Benchmark for Tl3AsSe3 (R3m)

C44
- experiment: 8.15 GPa (acoustic velocity)
- calculated, r2SCAN0: 6.3 GPa
- calculated, GGA-PBE: 3.3 GPa
- calculated, PBE0: 4.6 GPa
- calculated, optB86b-vdW: 7.9 GPa
- calculated, GGA-PBEsol: 7.4 GPa
- calculated, BEEF-vdW: 4.3 GPa
- calculated, HSE06+D3: 10.1 GPa
- calculated, vdW-DF-cx: 8.7 GPa
- calculated, OFR2: 7.5 GPa
- calculated, r²SCAN: 6.1 GPa
- calculated, vdW-DF2: 3.9 GPa
- calculated, HSE: 4 GPa
- calculated, DFT-LDA: 8.6 GPa
- calculated, r2SCAN+D3: 7.9 GPa

Lattice constant c
- experiment: 7.094 Å (diffraction)
- experiment: 7.08 Å
- calculated, GGA-PBEsol: 7.055 Å
- calculated, SCAN: 7.198 Å
- calculated, vdW-DF2: 7.489 Å
- calculated, rev-vdW-DF2: 7.139 Å
- calculated, r2SCAN+D3: 7.133 Å
- calculated, r2SCAN-L: 7.17 Å
- calculated, GGA-PBE: 7.272 Å
- calculated, DFT-LDA: 7.008 Å
- calculated, PBE0: 7.235 Å
- calculated, OFR2: 7.083 Å
- calculated, vdW-DF3-opt2: 7.119 Å
- calculated, r²SCAN: 7.191 Å
- calculated, vdW-DF-cx: 7.053 Å
- calculated, HSE: 7.259 Å

C11
- experiment: 33.9 GPa (acoustic velocity)
- calculated, vdW-DF-cx: 34.7 GPa
- calculated, LAK: 21.3 GPa
- calculated, PBE+D3: 31.7 GPa
- calculated, GGA-PBE: 16.3 GPa
- calculated, PBE0: 20.2 GPa
- calculated, DFT-LDA: 38.8 GPa
- calculated, GGA-PBEsol: 28.5 GPa
- calculated, r2SCAN+D3: 31.2 GPa
- calculated, HSE: 18.9 GPa
- calculated, optB86b-vdW: 31.8 GPa
- calculated, r2SCAN0: 26.4 GPa
- calculated, r²SCAN: 24.5 GPa
- calculated, rVV10: 31.4 GPa
- calculated, r2SCAN+rVV10: 34.1 GPa